Computed values

formula & space group & case & method & remark & result & experiment \\
\hline
IrNi$_{2}$Cu$_{3}$ & P3m1, trigonal & - & DFT (r2SCAN) & doubtful: it includes the strain energy of another functional's geometry & E$_{f}$ 0.09 eV per atom & - \\
CrPCl & - & nanosheet & DFT (LDA) & - & largest local magnetic moment (spin contribution) 2.162 μ_B & - \\
PbCdSeS & R3m, rhombohedral & - & DFT (LDA) & - & E$_{f}$ -0.54 eV per atom & - \\
In2TeSe & - & sheet, two layers, turned 180°, Se over Te & PBE+D3(BJ) & doubtful & ionization energy 5.02 eV & - \\
CoO$_{2}$ (cobalt dioxide) & - & nanosheet, 2L, θ = 180°, O atop O & LDA+U & - & ionization energy 8.53 eV & - \\
ordered Ge$_{0.5}$Sn$_{0.25}$Si$_{0.25}$O$_{2}$ & P1, triclinic & m/n superlattice, m = 2, n = 2 & MS2 & doubtful: it includes the strain energy of another functional's geometry & E$_{f}$ -1.98 eV per atom & - \\
CdF2 & - & sheet & PBE+D3(BJ) & - & E$_{f}$ -2.03 eV per atom & - \\
In4P2SbAs & P-4m2 & 1 + 1 superlattice & DFT (r2SCAN) & - & E$_{f}$ -0.31 eV per atom & - \\
GaAlP2 & Pmc21 & - & GFN1-xTB (tight binding) & - & volume 21.9 Å^3/atom & - \\
SiSSe & - & nanosheet, 2L, parallel, top-layer Se over bottom-layer S & LDA+SOC & doubtful & ionization energy 5.97 eV & - \\
AgCuNiSn & Pm, monoclinic & m/n superlattice, m = 2, n = 2 & MACE-MPA-0 (machine-learned potential) & - & G$_{Hill}$ 26.79 GPa; Young's modulus E in the Hill approximation 73.74 GPa; maximum phonon frequency at Γ (simulation cell) 186.6 1/cm & - \\
ordered LiTa$_{0.5}$Nb$_{0.5}$O$_{3}$ & R3, rhombohedral & m/n superlattice, m = 2, n = 2 & PET-MAD-S 1.6 (machine-learned potential) & - & volume 10.5 Å^3/atom & - \\
KLaSn$_{2}$O$_{6}$ & P4/mmm, tetragonal & - & DFT-PBEsol & - & E$_{f}$ -2.24 eV per atom & - \\
TiSe$_{2}$ (titanium diselenide) & - & nanosheet, 2L, θ = 180°, Se aligned over a deeper Se atom & DFT (r2SCAN) & - & mean density of states in a window of roughly ±0.2 eV centred on E$_{F}$ 0.240 states/eV per atom & - \\
AlVO$_{4}$ (aluminum orthovanadate) & P6$_{3}$mc, hexagonal & - & optB88-vdW & - & volume 21.7 Å^3/atom & - \\
Ce$_{2}$TeI$_{2}$ & - & nanosheet, 2L, parallel, top-layer I over bottom-layer Ce & PBE+D3(BJ) & - & unit-cell parameter a 4.350 angstrom; mean NN distance 3.145 angstrom; thickness between the outermost atoms 18.63 angstrom; center-to-center interlayer distance 10.96 angstrom & - \\
GaSb (gallium antimonide) & - & - & DFT-PBEsol & - & K$_{0}$ 51 GPa & bulk modulus = 57 GPa (zincblende) \\
ZrMoN$_{2}$ & P$\bar{6}$m2, hexagonal & - & DFT-PBEsol & - & mean density of states in a window of roughly ±0.4 eV centred on E$_{F}$ 0.431 states/eV per atom & - \\
Hf$_{2}$Zr$_{2}$CN$_{3}$ & C2/m, monoclinic & m/n superlattice, m = 2, n = 2 & vdW-DF-cx & - & volume 12.0 Å^3/atom & - \\
NiCuIn & P3m1 & - & DFT-PBEsol & - & volume 14.6 Å^3/atom & - \\
InTe & - & sheet, two layers, turned 180°, Te over a hollow & r²SCAN+D3(BJ) & - & ionization energy 5.26 eV & - \\
HfZrNbN$_{3}$ & P3m1, trigonal & - & PET-OMat-S (machine-learned potential) & - & volume 11.6 Å^3/atom & - \\
ordered Ta$_{0.25}$Nb$_{0.75}$As$_{0.5}$P$_{0.5}$ & Pmm2, orthorhombic & - & rVV10 & - & mean density of states in a window of roughly ±0.4 eV centred on E$_{F}$ 0.236 states/eV per atom & - \\
Pb$_{3}$CdSe$_{4}$ & R$\bar{3}$m, rhombohedral & - & PET-OMat-S (machine-learned potential) & - & E$_{f}$ -0.54 eV per atom & - \\
Cu$_{2}$CoSn & Cmcm, orthorhombic & - & DFT (r2SCAN) & doubtful: it includes the strain energy of another functional's geometry & E$_{f}$ 0.13 eV per atom & - \\
HfSeTe & - & nanosheet, 2L, parallel, top-layer Te over bottom-layer Hf & PBE+D3(BJ) & - & unit-cell parameter a 3.807 angstrom; mean NN distance 2.736 angstrom; thickness between the outermost atoms 9.932 angstrom; center-to-center interlayer distance 6.561 angstrom & - \\
NbSe$_{2}$ (niobium diselenide) & - & nanosheet & DFT (r2SCAN) & - & electron work function 5.65 eV & - \\
Pt$_{2}$NiPdSi$_{4}$ & Pm, monoclinic & m/n superlattice, m = 1, n = 1 & DFT-PBE & - & mean bond length at the Ni site for 10-fold coordination 2.595 angstrom; mean bond length at the Pd site for 10-fold coordination 2.643 angstrom & - \\
Mg$_{3}$SbAs & P2/c, monoclinic & m/n superlattice, m = 2, n = 2 & DFT-PBEsol & - & density 3.819 g/cm3; mean NN distance 2.704 angstrom; unit-cell parameter a 6.952 angstrom; cell length b 8.835 angstrom; lattice parameter c 7.633 angstrom; conventional unit-cell parameter β 90.36 deg & - \\
ordered Sn$_{0.25}$Ge$_{0.75}$S$_{0.5}$Te$_{0.5}$ & Pm, monoclinic & - & rev-vdW-DF2 & - & E$_{f}$ -0.25 eV per atom & - \\
AsSbSe$_{2}$Te & - & nanosheet, bilayer, 180° twist, Se on top of As & HSE03 & - & computed smallest valence-to-conduction band gap at the same k-point 0.771 eV & - \\
alpha-ThSi2-type lanthanum disilicide & - & - & DFT-PBE & - & unit-cell parameter a 4.343 angstrom; lattice parameter c 13.83 angstrom; density 4.967 g/cm3; mean NN distance 2.620 angstrom; mean bond length at the Si site for 3-fold coordination 2.409 angstrom & a = 4.281, c = 13.75 Å (diffraction), density = 5 g/cm³ (tetragonal, ThSi2 type) \\